Calculated properties

Task: estimate the r2SCAN meta-GGA result for cubic LiCoAl2 [Fm-3m].
Answer: E_form -0.32 eV atom⁻¹

Q: What does GGA-PBEsol give for monoclinic ordered In0.5Al0.5GaS3 [Cm]?
A: The E_form is -0.74 eV atom⁻¹.

Task: estimate the GGA-PBEsol result for hexagonal TiWGe [P-62m].
Answer: E_form -0.31 eV atom⁻¹

Q: What does r2SCAN+D3(BJ) give for tetragonal Ge3C [P-4m2] (remark: doubtful: it includes the strain energy of another functional's geometry)?
A: The E_form is 0.52 eV atom⁻¹.

Q: What does r2SCAN meta-GGA give for tetragonal LaYTi2O6 [P4/mmm] (remark: doubtful: it includes the strain energy of another functional's geometry)?
A: The E_form is -3.41 eV atom⁻¹.

Q: What does DFT-LDA give for hexagonal Ru2Si [P63/mmc]?
A: The E_form is -0.17 eV atom⁻¹.

Task: estimate the PBE+D4 result for hexagonal CdS [P-6m2].
Answer: E_form -0.43 eV atom⁻¹
In experiments on CdS (P63mc), the formation enthalpy is -144 kJ/mol (298 K).

Q: What does GGA-PBEsol give for CoAu2CuSn4 [P2/m]?
A: The E_form is -0.17 eV atom⁻¹.

Task: estimate the DFT-LDA result for orthorhombic Cd2SnS2Se [Imm2].
Answer: E_form -0.51 eV atom⁻¹

Task: estimate the GGA-PBEsol result for trigonal HfMo2CN2 [P3m1].
Answer: E_form -0.68 eV atom⁻¹

Q: What does GGA-PBE give for tetragonal Cu2PbSnTe4 [I-4] (remark: doubtful: it includes the strain energy of another functional's geometry)?
A: The E_form is -0.10 eV atom⁻¹.

Q: What does MACE-MPA-0 (machine-learned potential) give for tetragonal BaMoSb2 [I4/mmm]?
A: The E_form is -0.28 eV atom⁻¹.

Q: What does MACE-MPA-0 (machine-learned potential) give for trigonal Ta2HfNbCo6Ga2 [P3m1]?
A: The E_form is -0.32 eV atom⁻¹.

Task: estimate the GGA-PBE result for Ti4NiP [P4/mcc] (remark: doubtful: it includes the strain energy of another functional's geometry).
Answer: E_form -0.61 eV atom⁻¹

Task: estimate the WC result for Pb2BiNbO6 [P4/mmm].
Answer: E_form -1.52 eV atom⁻¹

Q: What does GGA-PBE give for rhombohedral LiZrS2 [R3m]?
A: The E_form is -1.53 eV atom⁻¹.

Task: estimate the MACE-MPA-0 (machine-learned potential) result for trigonal MgCuO2 [P3m1].
Answer: E_form -1.64 eV atom⁻¹

Task: estimate the GGA-PBE result for cubic Sr2Si.
Answer: E_form -0.35 eV atom⁻¹
Experiment gives Sr2Si (Pnma) a formation enthalpy of -119.1 kJ/mol (powder, 298 K, Knudsen effusion mass spectrometry and weight loss).

Q: What does r2SCAN meta-GGA give for AgCuPdAl [F-43m]?
A: The E_form is -0.32 eV atom⁻¹.

Task: estimate the PET-OMAD-S (machine-learned potential) result for tetragonal Y6InC2Pb [P4/mmm].
Answer: E_form -0.64 eV atom⁻¹

Task: estimate the GGA-PBEsol result for trigonal TiWC [P3m1].
Answer: E_form -0.52 eV atom⁻¹

Q: What does PW91 give for tetragonal NbWO5 [I4mm]?
A: The E_form is -2.35 eV atom⁻¹.

Q: What does SevenNet-0 (machine-learned potential) give for Rb2SeCl3I3 [R3m] (remark: doubtful: it relaxed to a cell whose proportions differ from the given one's by over 8%)?
A: The E_form is -1.01 eV atom⁻¹.

Task: estimate the MACE-MPA-0+D3(BJ) (machine-learned potential) result for trigonal ordered Sn0.75Ge0.25Se2 [P-3m1].
Answer: E_form -0.35 eV atom⁻¹